DFT-r2SCAN gives C15 ZrMo2 in Fd-3m an E_coh of 5.77 eV/atom.
r2SCAN0 gives Heusler Co2MnSi in Fm-3m (remark: in its own antiferromagnetic order) a magnetization M of 0.00 Bohr magnetons per atom. When Co2MnSi (Fm-3m) is measured, the saturation moment per atom is 1.27 μB (ground state).
RPBE predicts that BeAl2O4 in Pnma has a high-frequency dielectric constant of 3.19.
DFT (LDA) predicts that Pb2(VO)3(SeO3)5 in Pnma has a cell parameter a of 16.180 angstrom, a length of lattice vector b of 10.553 angstrom and a length of lattice vector c of 8.870 angstrom. In experiments on Pb2(VO)3(SeO3)5 (Pnma), a = 17.013, b = 10.71, c = 9.059 Å (293 K, diffraction, on the paper's own axes).